Computed values

formula & symmetry & theory & remark & highest optical phonon frequency at Γ [cm^-1] & observed \\
\hline
Ge$_5$Si$_3$Se$_8$S$_8$ & P222 & HSEsol & without LO-TO splitting & 620 & - \\
Ca2ScNbO6 & P21/c & r²SCAN & without LO-TO splitting & 793 & - \\
Li$_2$Lu$_2$CO$_2$ & R-3m & r²SCAN & without LO-TO splitting & 669 & - \\
Li$_2$ZnAl$_2$(CN$_2$)$_5$ & C222 & B3LYP & without LO-TO splitting & 2312 & - \\
Mn$_4$Ti$_3$Ge$_2$O$_{18}$ & C2/m & r2SCAN+U & without LO-TO splitting & 815 & - \\
SrSi(BO$_3$)$_2$ & R-3 & r²SCAN & without LO-TO splitting & 1269 & - \\
BiMgAlS$_4$ & P4/nnc & r²SCAN & without LO-TO splitting & 474 & - \\
HgSiO$_3$ & I-4 & r2SCAN0 & without LO-TO splitting & 1096 & - \\
Tm$_{10}$Zr$_4$O$_{23}$ & Amm2 & r2SCAN0 & without LO-TO splitting & 743 & - \\
Fr$_2$Mg$_2$(SO$_4$)$_3$ & P2$_1$3 & HSE & without LO-TO splitting & 1236 & - \\
Ti3NbB3O13 & R3 & r²SCAN & without LO-TO splitting & 1084 & - \\
BiIn$_2$S$_4$ & P4/nnc & r²SCAN & without LO-TO splitting & 351 & - \\
Lu$_2$W$_3$O$_{12}$ & Ia-3d & r2SCANh & without LO-TO splitting & 1015 & - \\
MnZrF$_6$ & R-3 & PBEsol+U & relaxed again into space group Fm-3m, with a volume 22% larger than its try's; without LO-TO splitting & 634 & - \\
CuSi$_2$BP$_4$ & I-42m & HSE06+D3 & without LO-TO splitting & 743 & - \\
K2Cd2(SO4)3 & P213 & HSE & without LO-TO splitting & 1238 & - \\
Hf$_3$CO$_4$ & Cmcm & r²SCAN & without LO-TO splitting & 830 & - \\
Bi$_2$FeTa$_3$O$_{12}$ & Pc & r2SCAN+U & without LO-TO splitting & 895 & - \\
Bi2ZnO4 & P42/mbc & r2SCANh & without LO-TO splitting & 715 & - \\
TiTaVO$_6$ & P4$_2$nm & r²SCAN & without LO-TO splitting & 835 & - \\
SrB$_2$O$_4$ & R-3c & r2SCAN+rVV10 & without LO-TO splitting & 1547 & - \\
MgNb$_2$O$_4$ & Pnnm & r²SCAN & without LO-TO splitting & 725 & - \\
ZrTiNb2O6N2 & P-1 & r²SCAN & without LO-TO splitting & 807 & - \\
KVO$_3$ & Pma2 & r²SCAN & without LO-TO splitting & 1006 & - \\
zircon-type LuPO4 & I41/amd & r²SCAN & without LO-TO splitting & 1070 & highest zone-centre phonon = 1067 cm⁻¹ (295 K, micro-Raman) \\
AcZrNbO$_6$ & Pna2$_1$ & PBE0 & without LO-TO splitting & 835 & - \\
LaScO3 & R3c & PBE0 & without LO-TO splitting & 694 & - \\
ilmenite CdTiO$_3$ & - & r2SCANh & without LO-TO splitting & 708 & highest zone-centre phonon = 694 cm⁻¹ (powder, Raman spectroscopy) \\
Al2O3 & Cm & HSE & without LO-TO splitting & 992 & Al2O3 (corundum, R-3c): highest zone-centre phonon = 751 cm⁻¹ (ceramic, Raman backscattering) \\
Sr$_2$MnO$_4$ & I4/mmm & PBEsol+U & without LO-TO splitting & 526 & - \\
NaBi$_3$S$_5$ & P-1 & r2SCAN+rVV10 & without LO-TO splitting & 272 & - \\
TiTa2O4N2 & P-1 & r2SCANh & without LO-TO splitting & 844 & - \\